Simulation summary

formula  symmetry  case  functional  remark  result  measured
orthorhombic Cd2As2Te  P222_1  -  DFT (r2SCAN)  -  formation energy -0.2 eV per atom  -
tetragonal CdBeS2  I-42d  -  r2SCAN+rVV10  -  formation energy -1.0 eV per atom  -
rhombohedral Hf2TiSn2C2  R-3m  -  DFT (r2SCAN)  -  volume 16 Å³ per atom  -
tetragonal Ta3Re4Al (001)  I4/mmm  -  DFT (r2SCAN)  -  surface energy 3.3 J/m²  -
monoclinic OsIrSiP7 (010)  P2_1  -  DFT (r2SCAN)  may be polar  surface energy 1.6 J/m²  -
monoclinic Mg2Hg2TeSe3  C2  -  r2SCAN+rVV10  -  volume 29 Å³ per atom  -
triclinic CsGa4O(OH)3F8 (001)  P1  -  DFT (r2SCAN)  -  surface energy 0.7 J/m²  -
orthorhombic sodium orthovanadate  Pnma  -  DFT (r2SCAN)  -  calculated band gap 4.3 eV  -
Ho2MgGeO6  Pca21  (100) surface  band alignment (HSE06, as a correction to r2SCAN)  about 0.4 eV less on a face of like energy; 4f levels left out  barrier for holes from GaAs by HSE06 1.81 eV  -
tetragonal mercuric fluoride  P4_2/mnm  -  r2SCAN+rVV10  -  volume 16 Å³ per atom  HgF2 (Fm-3m): volume 14.17 Å³/atom (diffraction)
orthorhombic ScAlN2  Pna2_1  -  r2SCAN+rVV10  -  shear modulus 65 GPa; Young's modulus 171 GPa  -
Sr5La2Pd17  Cmm2  -  DFT (r2SCAN)  -  formation energy -0.7 eV per atom  -